compound  symmetry  case  theory  remark  result  experiment
HfSn₃S₆Se₂  P3m1  -  optB88-vdW  doubtful: it includes the strain energy of another functional's geometry  enthalpy of formation -0.81 eV/atom  -
Ta₃Pd  Cmmm  at 8 GPa  HSE12s  -  calculated band gap E_g 0.00 eV  -
cobaltite (CoAsS)  -  -  PET-OMat-S (machine-learned potential)  -  atomic volume 14.5 A^3/atom  volume = 14.51 Å³/atom (diffraction)
CaCdNb4O12  C2/m  -1.5% uniaxial strain along [010]  PBEsol  -  atomic volume 12.8 A^3/atom  -
In₂Te  Cmcm  at 2 GPa  HLE17  -  DOS near E_F (about ±0.2 eV) 0.337 states/eV per atom  -
Sr₂CuCrO₃S  Pmmn  spins up-up-down-down  PBEsol  -  maximum site-projected spin moment 2.598 μB; relative energy (ferromagnetic start = 0) -7.444 meV per Cr atom  -
NaAgIn₂Se₄  Ama2  -  MS0  doubtful: it includes the strain energy of another functional's geometry  energy relative to the ordered I4̄ structure 67.55 meV atom⁻¹  -
Zr₃GeO₈  I4̄2m  +1.6% uniaxial strain along [001]  HSE06+BSE  -  E_b (lowest direct exciton) 0.577 eV; energy of the first bright exciton 5.393 eV; real part of the complex refractive index at 589 nm with excitonic effects 2.229  -
FeCo6Ge  P-6m2  -  r2SCAN  -  calculated band gap E_g 0.00 eV  -
Hf2TiRu  P4/mmm  +1.5% biaxial strain in the (001) plane  rVV10  -  DOS near E_F (about ±0.2 eV) 1.381 states/eV per atom; mean Fermi velocity ⟨v_F⟩ 2.807 10⁵ m/s  -
La3Sc2In2N7  I4/mmm  -  r2SCAN  -  atomic volume 15.2 A^3/atom  -
EuHg  R3̄m  -  PBEsol  -  atomic volume 31.3 A^3/atom  EuHg (Pm-3m): volume = 29.21 Å³/atom (diffraction)
IrMn  P4/mmm  -  PBEsol  doubtful  magnetocrystalline anisotropy energy (positive for an easy axis) 0.322 meV atom⁻¹; magneto-crystalline anisotropy energy (MAE) per volume (positive values favour an easy axis) 4.073 MJ/m³  -
CaHfCl₆  R3̄  -  SCAN+rVV10  -  atomic volume 25.8 A^3/atom  -
PbCdF4  P4/mmm  -  HSE06  -  calculated band gap E_g 4.55 eV  -
Cs2ThI6  Fm-3m  -  MACE-MPA-0 (machine-learned potential)  -  enthalpy of formation -1.61 eV/atom  -